First-principles data

PNO2Br6 (C2/m) was studied in rVV10, where its calculated direct band gap equals 0.323 eV.
Within SOGGA, BeZnSe2 (P-4m2) is found to have a calculated direct band gap of 2.384 eV.
AlGa2N3 (I-4m2) (at 5 GPa) was studied in HSE06 hybrid DFT, where its calculated direct band gap equals 3.947 eV. Experimentally, AlGa2N3 (alloy, P63mc) has a band gap of 4.09 eV (film, photoluminescence peak).
Within HSE06 hybrid DFT, Tl2MgGeS4 (I-42m) is found to have a calculated direct band gap of 1.483 eV and a hole eff. mass (directional harmonic avg.) of 0.672 m₀.
GeSi2 (I-4m2) was studied in HLE16, where its calculated direct band gap equals 1.388 eV.
CdS6Zn5 (R3m) was studied in DD-RSH-CAM, where its calculated direct band gap equals 3.331 eV.
Within GW (G₀W₀@PBEsol), Ba2Nb2O7 (C2/m) (-1.5% uniaxial strain along [010]) is found to have a calculated direct band gap of 5.751 eV.
Within DD-PBE0, GaO4Rb2Sc (P2/m) is found to have a calculated direct band gap of 5.566 eV.
Within GW (G₀W₀@r2SCAN), zinc metasilicate (ZnSiO3) (R3c) is found to have a calculated direct band gap of 6.397 eV.
Within HSE06 hybrid DFT, ordered AlAs0.75Sb0.25 (P-4m2) is found to have a calculated direct band gap of 1.683 eV.
thallium niobate (TlNbO3) (P4mm) was studied in CAM-B3LYP, where its calculated direct band gap equals 6.415 eV.
Within vdW-DF, defect zinc blende P4Si3 (+1.5% biaxial strain in the (110) plane) is found to have a calculated direct band gap of 0.695 eV.
Within DD-RSH-CAM, Ca2S3Sr (P-3m1) is found to have a calculated direct band gap of 4.800 eV.
Within DFT (PBEsol), ordered CsNaCdTe1.5Se0.5 (C2) is found to have a calculated direct band gap of 1.173 eV.
ordered In0.25Ga0.25Al0.5N (I-42m) (+2.4% biaxial strain in the (001) plane) was studied in evGW0@r2SCAN, where its calculated direct band gap equals 3.288 eV.
Within DFT-LDA, YVO4 (P4/nbm) is found to have a calculated direct band gap of 2.218 eV. As measured, YVO4 (zircon, I41/amd) has a band gap of 3.8 eV (single crystal, optical absorption and reflectance).